Simulation summary

DFT-PBE predicts that HfCo3Al2 (P6/mmm) has an energy of formation of -0.36 eV/atom.

MACE-MPA-0 (machine-learned potential) predicts that NbTiGe2Si2 (F222) has a lowest optical phonon at the zone centre (negative if imaginary) of 127.0 cm⁻¹.

SCAN predicts that AlN (aluminum nitride) (F-43m) has a theoretical band gap of 3.94 eV. As measured, AlN (F-43m) has a band gap of 5.34 eV (zinc blende, indirect).

PBE+rVV10L predicts that BaSnO3 (barium stannate) (Imma) (uniaxial strain ∥ [001]: +1.6%) has a volume of 14.5 Å³/atom. Experimentally, unstrained BaSnO3 (Pm-3m) has a volume of 13.87 Å³/atom (diffraction).

SevenNet-0 (machine-learned potential) gives Hf2ZrCN2 (C2) ((001) in-plane biaxial strain of -1.2%) a volume of 12.1 Å³/atom.

DFT-PBE gives WTiV2O8 (P2/m) (uniaxial strain ∥ [001]: -3%) a theoretical band gap of 0.00 eV.

vdW-DF-C09 predicts that Ir7Pt (Cmmm) has a density of states within about 0.2 eV of the Fermi level of 0.992 states/eV per atom.

rigid-ion Morse (force field) gives ZrGe2SiO8 (Imm2) an energy relative to the Cmm2 order of 2.997 meV/atom.

DFT-PBEsol predicts that ZrS2 (zirconium disulfide) (Fm-3m) has a density of states within about 0.2 eV of the Fermi level of 0.208 states/eV per atom, a mean Fermi velocity of 3.287 10⁵ m/s and an energy relative to the P42/nmc structure of 55.65 meV/atom.

DFT-PBE gives Ba2ZrHfO6 (P4/mmm) an energy of formation of -3.30 eV/atom.

DFT-PBEsol gives Pt2Ni2GeSi3 (Pm) an energy of formation of -0.62 eV/atom.

PBE+D3(BJ) gives In4TeSeS2 (P3m1) a volume of 29.1 Å³/atom.

PET-OMAD-S (machine-learned potential) predicts that Pt2Pd2GeSi3 (Pm) ((001) in-plane biaxial strain of -1%) has an energy relative to the unstrained cell of 2.165 meV/atom and a mean in-plane stress, positive in tension of -2.223 GPa.

bond-order (force field) gives wurtzite ZnTe (P63mc) (-3% uniaxial strain along [0001]) an energy relative to the unstrained cell of 5.930 meV/atom and a uniaxial stress, positive in tension of -2.291 GPa.

HSE06@PBE predicts that GeSi3O8 (P-4) (+1% biaxial strain in the (001) plane) has a theoretical band gap of 7.17 eV.

PET-MAD-S 1.6 (machine-learned potential) gives ordered Ta0.5Nb0.5N (P-6m2) a volume of 10.8 Å³/atom.

PBE+D3(BJ) predicts that AsPSe3 (C2/m) (remark: without LO-TO splitting) has a top optical phonon of 334 cm-1.

DFT-PBE predicts that ordered MgSe0.8Te0.2 (I-4m2) has a mean electron mass of 0.19 m_e.

DFT-PBE gives ZrSi3 (I4/mmm) an energy of formation of -0.19 eV/atom.

DFT-PBE gives KMgSb (P4/nmm) a lattice constant a of 4.840 Å, a lattice constant c of 8.348 Å, a density of 3.145 g/cm³ and a mean distance to the nearest neighbour of 3.177 Å. In the lab, it shows a = 4.812, c = 8.202 Å.

PET-MAD-S 1.6+D3(BJ) (machine-learned potential) predicts that Al4Te2SeS (P31m) has a shear modulus (Hill average) of 15.29 GPa, a Young's modulus (Hill average) of 37.74 GPa, a highest zone-centre vibration of the computed cell of 452.7 cm⁻¹, an energy relative to the P3m1 order of -4.018 meV/atom and a Poisson's ratio (Hill average) of 0.234.

HSE06@PBE gives InGaAl4P6 (C222) (uniaxial strain ∥ [010]: +0.75%) a theoretical band gap of 2.26 eV.

PBE+D3(BJ) predicts that Sb2Te3 (antimony telluride) (R-3m) ((0001) in-plane biaxial strain of +0.5%) (remark: without LO-TO splitting) has a top optical phonon of 166 cm-1. As measured, unstrained Sb2Te3 (rhombohedral, R-3m) has a highest zone-centre phonon of 165 cm⁻¹ (Raman spectroscopy).

DFT-PBE gives rock-salt TaC (Fm-3m) a volume of 11.1 Å³/atom. In experiments on it, the volume is 11.04 Å³/atom (diffraction).

PET-OMat-S (machine-learned potential) predicts that LuPtCd2 (P4/mmm) has an elastic constant C11 of 109.7 GPa, an elastic constant C12 of 117.2 GPa, an elastic constant C13 of 52.16 GPa, an elastic constant C33 of 117.4 GPa and an elastic constant C44 of 26.50 GPa.

DFT-PBE gives BaPbHfZrO6 (Pmmm) (uniaxial strain ∥ [010]: +2%) a theoretical smallest direct gap of 3.599 eV.

DFT-r2SCAN gives hcp Sn (P63/mmc) a lowest optical phonon at the zone centre (negative if imaginary) of 12.08 cm⁻¹.

DFT-PBEsol gives HfVN2 (P4/mmm) (ferromagnetic configuration) a volume of 10.1 Å³/atom.

DFT-PBE predicts that Li2MgMnPd4 (R-3m) (-1.2% biaxial strain in the (0001) plane) has a net moment of 0.56 μB/atom.

DFT-PBEsol gives MnFeCo2Ni4 (Pmm2) a lattice constant a of 3.494 Å, a lattice constant b of 3.502 Å, a lattice constant c of 6.980 Å, a density of 9.011 g/cm³, a mean distance to the nearest neighbour of 2.452 Å and a shortest distance from Fe to its first shell of neighbours of 2.429 Å.

PW91 predicts that ordered PdGe0.25Si0.75 (Pm) (in the unit cell of Ni4GeSi3) has a density of states within about 0.2 eV of the Fermi level of 0.227 states/eV per atom.

HSE06@PBE predicts that WMo3Se2Te6 (Pm) has a theoretical smallest direct gap of 1.279 eV.